Simulation summary

We ran GGA-PBEsol on rock salt TaC and found that its density of states within about 0.4 eV of the Fermi level is 0.311 states/eV per atom, its Drude plasma energy (mean over directions) is 8.287 eV and its resistivity times mean free path, ρλ (mean over directions) is 6.963 10⁻¹⁶ Ω m². When TaC (Fm-3m) is measured, the plasma energy is 7.9 eV (fit to optical phase data). When tetragonal HgZn₂Te₃ (I4̄m2) is calculated with Stillinger-Weber (force field), the shear modulus (Hill average) is 17.69 GPa, the Young's modulus (Hill average) is 47.31 GPa, the elastic constant C11 is 77.22 GPa, the elastic constant C12 is 31.35 GPa, the elastic constant C13 is 37.99 GPa and the elastic constant C33 is 66.25 GPa. We ran WC on antifluorite Rb₂Te (Fm3̄m) and found that its volume is 50.2 Å³ per atom. When Zr3NbN4 (Pm-3m) is calculated with r²SCAN, the formation energy is -1.72 eV per atom. When tetragonal Hf₂Ge (I4/mcm) is calculated with PBE+SOC, the calculated band gap is 0.00 eV. In experiments on it, the band gap is 0 eV (metallic, no gap). We ran GGA-PBEsol on trigonal InAl₂Sb₃ (P3m1) and found that its hole mass (harmonic mean over directions) is 0.113 m_e. When trigonal LaMg₂Ge₂ (P3̄m1) is calculated with MACE-MPA-0 (machine-learned potential), the shear modulus (Hill average) is 25.55 GPa, the Young's modulus (Hill average) is 64.35 GPa, the elastic constant C11 is 87.08 GPa, the elastic constant C12 is 31.77 GPa, the elastic constant C13 is 24.83 GPa and the elastic constant C33 is 68.32 GPa. When cubic HfCu₂Al (Fm3̄m) (lattice fixed to that of TiCu₂Al) is calculated with DFT-LDA, the density of states within about 0.2 eV of the Fermi level is 0.272 states/eV per atom, the mean Fermi velocity is 8.055 10⁵ m/s, the shear modulus (Hill average) is 77.63 GPa, the Young's modulus (Hill average) is 209.9 GPa, the elastic constant C11 is 298.3 GPa and the elastic constant C12 is 205.9 GPa. We ran GGA-PBEsol on BaCu2Se2 (I4/mmm) (-0.5% biaxial strain in the (001) plane) and found that its volume is 20.5 Å³ per atom. Experiment gives unstrained BaCu2Se2 (I4/mmm) a volume of 21.52 Å³/atom (diffraction). We ran r²SCAN on Ta2VWC2 (P3m1) and found that its volume is 12.7 Å³ per atom. When AlB2N3 (I-4m2) (+1% biaxial strain in the (100) plane) is calculated with GGA-PBEsol, the energy relative to the unstrained cell is 3.391 meV/atom and the mean in-plane stress, positive in tension is 7.488 GPa. We ran mBJ on NaN3 (R-3m) and found that its electron effective mass is 2.01 electron masses. We ran r²SCAN on potarite (PdHg) and found that its volume is 17.7 Å³ per atom. Measurements on PdHg (P4/mmm) find a volume of 16.95 Å³/atom (diffraction). We ran r²SCAN on body-centered cubic Pb and found that its volume is 30.7 Å³ per atom. Experiment gives Pb (Fm-3m) a volume of 30.33 Å³/atom (diffraction). We ran PET-OMat-S (machine-learned potential) on cubic NaSbF₆ (Fm3̄m) (+1.5% [111] uniaxial strain) and found that its energy relative to the unstrained cell is 0.189 meV/atom and its uniaxial stress, positive in tension is 0.218 GPa. We ran r²SCAN on γ-Mg₂SiO₄ (biaxially strained by -1.6% in the (001) plane) and found that its calculated smallest direct gap is 6.052 eV. When unstrained Mg2SiO4 (forsterite, Pnma) is measured, the band gap is 8.7 eV (300 K, normal-incidence specular reflectance). When α-Mg is calculated with MEAM (force field), the lowest optical phonon at the zone centre (negative if imaginary) is 139.1 cm⁻¹. When Cu (Fm-3m) is calculated with DFT-LDA, the density of states within about 0.2 eV of the Fermi level is 0.287 states/eV per atom, the mean Fermi velocity is 11.20 10⁵ m/s, the shear modulus (Hill average) is 62.48 GPa, the Young's modulus (Hill average) is 168.4 GPa, the elastic constant C11 is 226.7 GPa and the elastic constant C12 is 162.4 GPa. In the lab, it shows a shear modulus of 44 GPa (approximate), a Young's modulus of 120 GPa (293 K, soft), a C11 of 168.4 GPa (cubic, single crystal, 298 K) and a C12 of 121 GPa (fcc, single crystal). We ran GGA-PBE on NaCl-type BaS ((001) plane strained biaxially by +2%, remaining dimensions unchanged) (remark: doubtful) and found that its electron effective mass is 0.45 electron masses. We ran GFN1-xTB (tight binding) on orthorhombic BN (Fmm2) and found that its volume is 9.3 Å³ per atom. As measured, BN (F-43m) has a volume of 5.91 Å³/atom (diffraction). When cubic SbAl₃As₄ (P4̄3m) is calculated with DFT-LDA (remark: doubtful: it includes the strain energy of another functional's geometry), the formation energy is -0.16 eV per atom. We ran GFN1-xTB (tight binding) on tetragonal B₂NP (I4̄2d) ((110) plane strained biaxially by +1.5%, remaining dimensions unchanged) and found that its electron effective mass is 0.71 electron masses. We ran PET-OMAD-S (machine-learned potential) on trigonal NbW₂ (P3̄m1) and found that its lowest optical phonon at the zone centre (negative if imaginary) is 147.4 cm⁻¹. When hcp Cd (under 1 GPa) is calculated with SevenNet-0 (machine-learned potential), the volume is 22.4 Å³ per atom. Experimentally, Cd (P63/mmc) at ambient pressure has a volume of 21.59 Å³/atom (diffraction). When cubic Cu₃Au (Fm3̄m) is calculated with PET-OMAD-S (machine-learned potential), the volume is 12.9 Å³ per atom. In experiments on Cu3Au (Pm-3m), the volume is 13.08 Å³/atom (diffraction). We ran PBE+D3(BJ) on orthorhombic SiS₂ and found that its longest distance from S to its first shell of neighbours is 2.141 Å. We ran r²SCAN on Al3N2P (Imm2) and found that its formation energy is -1.15 eV per atom. We ran SCAN on wurtzite BP (biaxially strained by +1.6% in the (112̄0) plane) and found that its electron effective mass is 0.35 electron masses. Experimentally, unstrained BP (zincblende, F-43m) has an electron mass of 0.67 m_e (300 K). We ran GGA-PBEsol on L12 TaRh₃ and found that its highest zone-centre vibration of the computed cell is 269.3 cm⁻¹, its Poisson's ratio (Hill average) is 0.255, its longitudinal speed of sound in a polycrystal is 6.057 km/s, its transverse speed of sound in a polycrystal is 3.474 km/s and its elastic Debye temperature is 474.2 K. When Ge2SiC (P-4m2) (-2% uniaxial strain along [001]) is calculated with PET-MAD-S 1.6 (machine-learned potential), the energy relative to the unstrained cell is 3.193 meV/atom and the uniaxial stress, positive in tension is -3.055 GPa. When NaCl-type CsF is calculated with PET-OMAD-S (machine-learned potential), the volume is 26.3 Å³ per atom. As measured, it has a volume of 27.11 Å³/atom (diffraction). We ran GGA-PBEsol on Cu2RhPt (I4/mmm) and found that its elastic Debye temperature is 313.4 K.